Pt3RhCu2Al6 [I4mm], +2% isotropic strain within the (001) plane; r²SCAN; average volume per atom: 14 A^3/atom
V2CuCS2 [P3m1]; PET-OMAD-S (machine-learned potential); average volume per atom: 12 A^3/atom
Hf3N [P6322]; PBEsol; average volume per atom: 17 A^3/atom
Na2HgO2 [I4/mmm]; PET-OMAD-S+D3(BJ) (machine-learned potential); average volume per atom: 15 A^3/atom; vs expt.: volume 15.49 Å³/atom (diffraction)
AgZn2AlS4 [I-42m]; optB86b-vdW; average volume per atom: 20 A^3/atom
MnFe2Ni3 [P4/mmm]; PBEsol; average volume per atom: 11 A^3/atom
1T-VS2 [P-3m1], +2.4% uniaxial strain along [11-20]; rVV10; average volume per atom: 18 A^3/atom
hexagonal lithium peroxide, +0.8% isotropic strain within the (0001) plane; LDA; average volume per atom: 8 A^3/atom; vs expt.: unstrained LiO (P63/mmc): volume 8.37 Å³/atom (diffraction)
CuHg2GaTe3S [Cm]; HSEsol; average volume per atom: 28 A^3/atom
YHfN2 [R-3m]; MS-PBEl; average volume per atom: 13 A^3/atom
Hf2W3Mn [R-3m]; HSE06; average volume per atom: 17 A^3/atom
Hf6PtAl2 [P-62m]; r2SCAN+SOC; average volume per atom: 20 A^3/atom
Ba2LaSbO6 [R-3]; r²SCAN; average volume per atom: 16 A^3/atom
CoNi3Si8 [Cmmm]; HSE06; average volume per atom: 13 A^3/atom
TiCu4Al [Cmmm]; r²SCAN; average volume per atom: 13 A^3/atom
Al3PSb2 [Imm2], +4.5% isotropic strain within the (001) plane; PBEsol+D3; average volume per atom: 27 A^3/atom
Mg4IrPdIn2 [P-6m2]; r²SCAN; average volume per atom: 20 A^3/atom
NbVO5 [Pmn21]; r²SCAN; average volume per atom: 13 A^3/atom
Ba4SrTe5 [R-3m], +2.4% uniaxial strain along [0001]; r²SCAN; average volume per atom: 43 A^3/atom
ZrGeO4 [Cmmm], +0.75% biaxial strain in the (001) plane; PBEsol; average volume per atom: 11 A^3/atom; vs expt.: unstrained ZrGeO4 (I41/a): volume 10.41 Å³/atom (diffraction)
NbC [P-6m2]; LDA; average volume per atom: 11 A^3/atom; vs expt.: NbC (Fm-3m): volume 11.16 Å³/atom (diffraction)
alpha-PbO2-type germanium dioxide [Pbcn]; r²SCAN; average volume per atom: 9 A^3/atom; vs expt.: GeO2 (P42/mnm): volume 9.21 Å³/atom (diffraction)
ZrP2O6F2 [P-3m1], +2% isotropic strain within the (0001) plane; SevenNet-0+D3(BJ) (machine-learned potential); average volume per atom: 14 A^3/atom
zinc metavanadate [Amm2]; r2SCAN+D3(BJ); average volume per atom: 15 A^3/atom; vs expt.: ZnV2O6 (C2): volume 11.07 Å³/atom (diffraction)
Ti2NbZn [I4/mmm]; PBEsol; average volume per atom: 16 A^3/atom
GdSF [P4/nmm]; vdW-DF2; average volume per atom: 18 A^3/atom; vs expt.: volume 16.75 Å³/atom (diffraction)
MgHfN2 [Pnma]; PET-OMat-S (machine-learned potential); average volume per atom: 13 A^3/atom
RaSrBr4 [R-3m], +2% isotropic strain within the (0001) plane; PBEsol; average volume per atom: 36 A^3/atom
ordered Si0.625Ge0.375 [Cm]; HSE06; average volume per atom: 21 A^3/atom
Ta2Nb2NiPd [P4mm]; HSE06; average volume per atom: 16 A^3/atom
B19 MoRh; r²SCAN; average volume per atom: 14 A^3/atom
Ta3Au [Cmmm]; PET-OMAD-S (machine-learned potential); average volume per atom: 17 A^3/atom; vs expt.: Ta3Au (Pm-3n): volume 17.78 Å³/atom (diffraction)